First-principles data

r2SCAN+D3(BJ) predicts that Sn2PtS4Se2 (space group C2/m) (+0.5% biaxial strain in the (100) plane) has a lattice constant a of 12.99 Å, a lattice constant b of 3.702 Å, a lattice constant c of 8.893 Å, a density of 5.797 g/cm³, a mean distance to the nearest neighbour of 2.483 Å and a shortest distance from S to its first shell of neighbours of 2.386 Å.
Experiment gives unstrained HfO2 (tetragonal, P42/nmc) a density of 10010 kg/m³. DFT (r2SCAN) predicts that tetragonal HfO₂ (+3% (110) biaxial strain) has a lattice constant a of 3.594 Å, a lattice constant c of 5.329 Å, a density of 10.17 g/cm³, a mean distance to the nearest neighbour of 2.050 Å, a shortest distance from Hf to its first shell of neighbours of 2.050 Å and a longest distance from Hf to its first shell of neighbours of 2.458 Å.
DFT (r2SCAN) predicts that AlIn₂BAs₄ (space group Amm2) has a lattice constant a of 3.990 Å, a lattice constant b of 7.975 Å, a lattice constant c of 11.57 Å, a density of 5.117 g/cm³, a mean distance to the nearest neighbour of 2.332 Å and a shortest distance from B to its first shell of neighbours of 2.149 Å.
hybrid DFT (HSE06) gives Sn₃GeO₈ (space group Pmmm) a lattice constant a of 3.114 Å, a lattice constant b of 6.581 Å, a lattice constant c of 6.648 Å, a density of 6.785 g/cm³ and a mean distance to the nearest neighbour of 1.987 Å.
DFT (r2SCAN) predicts that Cs₃H₂F (space group Immm) (-0.75% (001) biaxial strain) has a lattice constant a of 4.355 Å, a lattice constant b of 6.179 Å, a lattice constant c of 13.33 Å, a density of 3.885 g/cm³, a mean distance to the nearest neighbour of 3.058 Å and a shortest distance from Cs to its first shell of neighbours of 3.024 Å.
hybrid DFT (HSE06) gives Zn₃CdS₄ (space group R3m) (under an applied pressure of 3 GPa) a lattice constant a of 3.851 Å, a lattice constant c of 38.22 Å, a density of 4.432 g/cm³ and a mean distance to the nearest neighbour of 2.339 Å.
In the lab, unstrained Ta2Ca2O7 (Fd-3m) shows a = 10.37 Å (diffraction). DFT (r2SCAN) predicts that cubic pyrochlore Ta₂Ca₂O₇ (-3% axial strain in the [111] direction) has a lattice constant a of 10.38 Å, a density of 6.595 g/cm³, a mean distance to the nearest neighbour of 2.035 Å, a shortest distance from O to its first shell of neighbours of 1.944 Å, a longest distance from O to its first shell of neighbours of 2.255 Å and a mean transverse strain of 0.668 %.
DFT (r2SCAN) gives HgCd₃Sb₄As₄ (space group R3m) a lattice constant a of 7.820 Å, a lattice constant c of 17.41 Å, a density of 7.156 g/cm³, a mean distance to the nearest neighbour of 2.825 Å and a mean distance from As to its 6 nearest neighbours of 2.860 Å.